Simulation summary

At the a Pourbaix diagram (r2SCAN+rVV10, with tabulated energies of ions and oxides) level, CrTiN₂ [R3̄m] (pH: 7) shows an energy above the Pourbaix hull at pH = 7 and E = 0 V of 0.90 eV/atom, a dissolved plus gaseous atom fraction on an O- and H-free basis (pH = 7, E = 0 V) of 50 % and a PBR based on oxygen-containing solid products (pH 7, 0 V) of 1.5.